Simulation summary

r2SCAN meta-GGA predicts that α-germanium monotelluride has a directionally averaged hole effective mass (harmonic mean) of 0.213 m_e. In the lab, it shows a hole mass of 0.3 m_e (2e+20 carriers per cm³, density-of-states).
DFT-LDA gives Fe2PtNi (Pmm2) a magnetization M of 1.51 μ_B/atom.
DFT (PBEsol) predicts that wurtzite SiGe (P63mc) has a structural energy difference relative to the C2/m form of 18.19 meV per atom.
r2SCAN meta-GGA gives rhombohedral BiFe$_2$O$_6$Ru (No. 146) a magnetization M of 0.10 μ_B/atom.
DFT (PBEsol) gives orthorhombic La$_2$NiO$_4$ (No. 69) (biaxially strained by -2.4% in the (110) plane) a volume of 12.7 Å³/atom. In experiments on unstrained La2NiO4 (Cmce), the volume is 13.47 Å³/atom (diffraction).
DFT (PBE) gives Ge3Si3N8 (Pm) (+3% uniaxial strain along [100], other dimensions held) a mean nearest-neighbor separation of 1.786 Å, a distance from silicon to the closest atom in its first coordination shell of 1.749 Å and a maximum distance from Si to its first-shell neighbors of 1.796 Å.
DFT (PBEsol) gives a two-dimensional crystal of TiSe$_2$ (titanium(IV) selenide) a lowest zone-centre optic mode frequency (negative when imaginary) of 136.4 cm^-1.
DFT-LDA predicts that PbSnS2 (P4mm) has a volume of 23.5 Å³/atom.
DFT-LDA predicts that monoclinic CdIn$_4$Se$_8$Zn (No. 5) has a directionally averaged hole effective mass (harmonic mean) of 0.242 m_e.
r2SCAN+rVV10 gives trigonal Re$_2$Se$_3$Te (No. 156) a density of states at the Fermi energy of 0.659 states/eV per atom, a near-E$_F$ spin polarization of 52.93 % and a largest single-site spin moment (m$_{max}$) of 0.886 Bohr magnetons.
r2SCAN meta-GGA gives Rb2VNbO6 (Fm-3m) a theoretical minimum direct energy gap of 0.852 eV.
DFT (PBEsol) predicts that hexagonal Cd$_2$Li (No. 191) has a ΔH$_f$ of -0.18 eV/atom.